Calculated properties

Formula  Space group  Case  Method  Cell volume per atom [Å³/atom]  experimental value
CaMn$_{2}$O$_{4}$ marokite  -  -  r2SCAN  10.8  volume 10.64 Å³/atom (2 K, diffraction)
Ni$_{13}$In$_{9}$ intermetallic  C2/m, monoclinic  -  PBEsol  14.3  -
Y$_{3}$CoAl$_{3}$ intermetallic  Imm2, orthorhombic  -  r2SCAN  22.4  -
Cu2SiS3  Cc  -  B3LYP  18.8  -
Ba2Sn3S8  C2/m  -  r2SCAN  27.8  -
scandium hafnium nitride Sc$_{2}$HfN$_{2}$  R$\bar{3}$m, rhombohedral  non-spin-polarized  r2SCAN  14.2  -
sodium beryllium arsenide NaBeAs  P4/nmm, tetragonal  -  r2SCAN  17.2  NaBeAs (P63/mmc): volume 18.85 Å³/atom (diffraction)
As$_{32}$Be$_{16}$Ge$_{8}$NbSn$_{7}$  P$\bar{4}$, tetragonal  -  r2SCAN  21.0  -
Heusler MnRu$_{2}$Sn  -  -  r2SCAN  14.9  -
lithium copper cobalt oxide Li$_{2}$CuCoO$_{4}$  P2/m, monoclinic  -  r2SCAN  8.2  -
TiBr  Fm-3m  no spin  r2SCAN  18.8  -
BiGa$_{3}$N$_{20}$O$_{56}$  I$\bar{4}$, tetragonal  -  HSE06+D3  13.5  -
Ag$_{7}$Ba$_{8}$F$_{8}$InTe$_{8}$  I$\bar{4}$m2, tetragonal  -  r2SCAN+rVV10  25.2  -
ordered YMg$_{0.75}$Zn$_{0.25}$  P4/mmm, tetragonal  -  r2SCAN  26.4  -
strontium zirconium oxide Sr$_{4}$Zr$_{3}$O$_{10}$  Pbca, orthorhombic  -  r2SCAN  14.5  -
magnesium mercury selenide Mg$_{2}$HgSe$_{3}$  Cc, monoclinic  -  HSEsol  26.6  -
ordered Hf$_{0.5}$Zr$_{1.5}$N  P$\bar{3}$m1, trigonal  -  PBEsol  15.8  -
scandium nickel germanide ScNi$_{2}$Ge  Fm$\bar{3}$m, cubic  -  r2SCAN  13.3  -
olivine-type Cd2GeO4  Pnma  -  r2SCAN  13.8  volume 13.54 Å³/atom (diffraction)
Ni$_{4}$Cu$_{5}$ intermetallic  I4/mmm, tetragonal  -  r2SCAN+rVV10  10.8  -
AsLaP$_{4}$  P2$_{1}$/m, monoclinic  -  r2SCAN+rVV10  22.7  -
Co$_{5}$Ga$_{6}$ intermetallic  Immm, orthorhombic  -  r2SCAN  12.4  -
Sc8Ti9RhB36  R-3m  -  r2SCAN  9.2  -
strontium gallium phosphide SrGaP  P4/nmm, tetragonal  -  r2SCAN  27.2  -